Simulation summary

Task: estimate the HSE06 hybrid DFT result for Al4Pt2GaSi in P-6m2.
Answer: average DOS within approximately ±0.2 eV of the Fermi level 0.253 states/eV per atom

Task: estimate the LDA+SOC result for Hf3ZrC2N2 in Pmm2.
Answer: average DOS within approximately ±0.2 eV of the Fermi level 0.195 states/eV per atom

Q: What does WC give for Lu3HfPd4 in Cm (+1.6% uniaxial strain along [001])?
A: The average DOS within approximately ±0.2 eV of the Fermi level is 0.585 states/eV per atom.

Task: estimate the DFT-LDA result for ordered Sn0.4Si0.6 in Cm (using the Ge2Si3 cell parameters).
Answer: average DOS within approximately ±0.2 eV of the Fermi level 0.092 states/eV per atom

Q: What does OFR2 give for HfNbN2 in P-3m1?
A: The average DOS within approximately ±0.2 eV of the Fermi level is 0.269 states/eV per atom.

Task: estimate the rVV10 result for Hf2SnSe4Te2 in P3m1.
Answer: average DOS within approximately ±0.2 eV of the Fermi level 0.234 states/eV per atom, polycrystalline shear modulus in the Voigt-Reuss-Hill approximation 14.64 GPa, Young's modulus (Voigt–Reuss–Hill average) 37.97 GPa, c11 81.84 GPa, c12 25.47 GPa and c13 12.85 GPa

Task: estimate the HSE06 hybrid DFT result for GaAs (gallium arsenide) in P63/mmc.
Answer: average DOS within approximately ±0.2 eV of the Fermi level 0.330 states/eV per atom

Task: estimate the GGA-PBEsol result for Ga3NAs2 in P3m1.
Answer: average DOS within approximately ±0.2 eV of the Fermi level 0.103 states/eV per atom

Task: estimate the DFT-LDA result for hexagonal close-packed aluminum.
Answer: average DOS within approximately ±0.2 eV of the Fermi level 0.407 states/eV per atom, avg. Fermi velocity vF 15.13 10⁵ m/s, orientationally averaged unscreened plasma frequency 12.88 eV, ab-plane unscreened plasma frequency 12.65 eV, unscreened plasma frequency along c 13.33 eV and bulk resistivity × MFP, directional mean 4.698 10⁻¹⁶ Ω m²
As measured, Al (Fm-3m) has a plasma energy of 12.3 eV (Drude fit to optical data), a plasma energy of 14.98 eV, a plasma energy of 12.5 eV (by fitting optical data) and a product of resistivity and mean free path of 7.6 10⁻¹⁶ Ω m² (single crystal, by Fuchs' model, residual resistivity against thickness).

Q: What does GGA-PBEsol give for AgAl5 in C2/m?
A: The average DOS within approximately ±0.2 eV of the Fermi level is 0.382 states/eV per atom.

Task: estimate the AM05 result for TiMnRu2 in P4/mmm.
Answer: average DOS within approximately ±0.2 eV of the Fermi level 0.553 states/eV per atom, avg. Fermi velocity vF 4.152 10⁵ m/s, spin polarization around the Fermi energy 55.20 % and maximum site-projected spin moment 2.967 μB

Task: estimate the WC result for Pt7Ni in Fm-3m (-1% biaxial strain in the (001) plane).
Answer: average DOS within approximately ±0.2 eV of the Fermi level 1.699 states/eV per atom, spin polarization around the Fermi energy -26.52 % and maximum site-projected spin moment 0.935 μB

Task: estimate the optPBE-vdW result for Ta7Mo in Cmmm (-1.6% biaxial strain in the (010) plane).
Answer: average DOS within approximately ±0.2 eV of the Fermi level 1.220 states/eV per atom, total energy per atom referenced to zero strain 7.636 meV per atom and mean in-plane normal stress in the tension-positive convention -4.380 GPa

Q: What does DFT-LDA give for SnPt2Se6 in P-3m1 (+1% biaxial strain in the (0001) plane)?
A: The average DOS within approximately ±0.2 eV of the Fermi level is 0.147 states/eV per atom.

Q: What does GGA-PBEsol give for CaLaRu2Sn2 in P4mm (+4.5% biaxial strain in the (001) plane, other dimensions held)?
A: The average DOS within approximately ±0.2 eV of the Fermi level is 0.637 states/eV per atom, the total energy per atom referenced to zero strain is 56.40 meV per atom and the mean in-plane normal stress in the tension-positive convention is 7.761 GPa.

Q: What does r2SCAN meta-GGA give for Si3C in Imm2?
A: The average DOS within approximately ±0.2 eV of the Fermi level is 0.093 states/eV per atom.